[PBE+rVV10L] YBi₂SbS₆ (Cm, monoclinic), atomically thin sheet, number of layers: 2: calculated direct band gap = 1.087 eV
[SevenNet-0 (machine-learned potential)] rhombohedral perovskite lanthanum gallate: volume per atom = 12 Å³/atom; vs measured: volume 11.91 Å³/atom (diffraction)
[DFT (PBE)] HfSnO4 (P-421m), (100) surface, 7.3 Å film: E_vac − E_CBM = 5.5 eV
[SevenNet-0 (machine-learned potential)] Zr3TiO8 (I-42m), neutral Zr vacancy (8-fold site), 24-atom cell, from the pure elements: energy of formation = 15.6 eV
[CHGNet 0.3.0 (machine-learned potential)] Au (gold): volume per atom = 18 Å³/atom; vs measured: volume 16.96 Å³/atom (diffraction)
[SevenNet-l3i5 (machine-learned potential)] Sn₂Ge₂HfSi₃O₁₆ (Pmm2, orthorhombic): highest Γ-point phonon frequency of the simulation cell = 909.9 1/cm
[DFT (PBE)] cubic niobium carbide(001) surface, 9.0 Å thick film: work function φ = 3.6 eV; vs measured: NbC (Fm-3m): work function 4.02 eV (298 K)
[PET-OMAD-S (machine-learned potential)] Ba₂LaNbO₆(010) surface (C2/m, monoclinic), 6.1 Å thick film: γ_surf = 0.8 J m⁻²
[DFT (r2SCAN)] HfZr7N8 (C2/m), Nb substituting for Zr (site 2 of 4), 1 in 14: electronic DOS in a window of about ±0.4 eV centered on the Fermi energy = 0.326 states/eV per atom
[DFT (LDA)] GeSiO₄ (I4₁md, tetragonal), substitutional B on the Ge site, 1/6 substitution: a = 6.060 Å, unit-cell parameter c = 5.488 Å, mean dopant–neighbour distance over the 6 closest atoms = 1.929 Å, lattice volume change on a per-atom basis = -0.615 %
[DFT (LDA)] SrNi₂As₂, film, in (101) orientation,, thickness: approx. 8 Å, indexing: ordered cell, substitution: Ge for outermost As: work function φ = 4.6 eV
[DFT (PBEsol)] GaAlPSb (R3m, rhombohedral), substitutional S on the P site, 1/7 substitution: energy of substitution = 0.4 eV